DFT results

According to PET-OMAD-S (machine-learned potential), an ultrathin sheet of NbMoS₄ in C2/m (1-layer) (remark: doubtful: it includes the strain energy of another functional's geometry) has a formation energy from the elements of -1.05 eV per atom.
According to GGA-PBE, BiAlO₃ in I4/mcm has a formation energy from the elements of -2.05 eV per atom.
According to SevenNet-l3i5 (machine-learned potential), In8AsPSb6 in Imm2 has a formation energy from the elements of -0.13 eV per atom.
At the revPBE level, HfPb₂Si₃N₈ in Pm (remark: doubtful: it includes the strain energy of another functional's geometry) shows a formation energy from the elements of -0.08 eV per atom.
According to r²SCAN, MgZn2O3 in Cmc21 has a formation energy from the elements of -2.05 eV per atom.
In experiments on Ti2O3 (R-3c), the formation enthalpy is -1521 kJ/mol (298 K, Kubaschewski thermochemical tables). According to PBE+rVV10L, corundum-type Ti₂O₃ (remark: doubtful: it includes the strain energy of another functional's geometry) has a formation energy from the elements of -2.99 eV per atom.
According to LAK, Pb₃Se₂Te in Immm (remark: doubtful: it includes the strain energy of another functional's geometry) has a formation energy from the elements of -0.62 eV per atom.
At the GGA-PBEsol level, HfWO₅ in Pmma shows a formation energy from the elements of -2.65 eV per atom.
At the WC level, TiFeSb₄ in I422 (remark: doubtful: it includes the strain energy of another functional's geometry) shows a formation energy from the elements of -0.11 eV per atom.
At the PET-OMat-S (machine-learned potential) level, Ga5PAs4 in R3m shows a formation energy from the elements of -0.34 eV per atom.
At the r²SCAN level, an ultrathin sheet of WS₂ in P6₃/mmc (1-layer) (remark: doubtful: it includes the strain energy of another functional's geometry) shows a formation energy from the elements of -0.93 eV per atom.
At the r²SCAN+D3(BJ) level, W₃MoS₄Te₂Se₂ in Pm shows a formation energy from the elements of -0.67 eV per atom.
Measurements on TiO2 (rutile, P42/mnm) find a formation enthalpy of -945 kJ/mol (298.15 K). According to GGA-PBE, TiO₂-B has a formation energy from the elements of -3.08 eV per atom.
At the r²SCAN+rVV10 level, WMoSeTe3 in P3m1 shows a formation energy from the elements of -0.30 eV per atom.
According to MACE-MPA-0 (machine-learned potential), ordered Cd₀.₂₅Zn₀.₇₅O in P3m1 has a formation energy from the elements of -1.43 eV per atom.
At the r²SCAN+D3(BJ) level, an ultrathin sheet of ZnGeCl₆ in C2 (1-layer) shows a formation energy from the elements of -1.07 eV per atom.
According to GGA-PBEsol, CoNiGeSi in Pmm2 has a formation energy from the elements of -0.36 eV per atom.
At the GGA-PBEsol level, CdZnS2 in R3m shows a formation energy from the elements of -0.71 eV per atom.
According to GGA-PBEsol, B11 ZrAg in P4/nmm has a formation energy from the elements of -0.16 eV per atom.
In the lab, InAs (F-43m) shows a formation enthalpy of -58.6 kJ/mol (298 K). At the GGA-PBE level, wurtzite InAs shows a formation energy from the elements of -0.23 eV per atom.
At the DFT-LDA level, Sc₂Te₃ in R3̄m shows a formation energy from the elements of -1.20 eV per atom.
According to GGA-PBE, CoNi₂Si₆ in P3̄m1 has a formation energy from the elements of -0.41 eV per atom.
At the r²SCAN+rVV10 level, PdAl₂ in Fm3̄m shows a formation energy from the elements of -0.62 eV per atom.
At the GGA-PBEsol level, In2SeS in Pmn21 shows a formation energy from the elements of -0.50 eV per atom.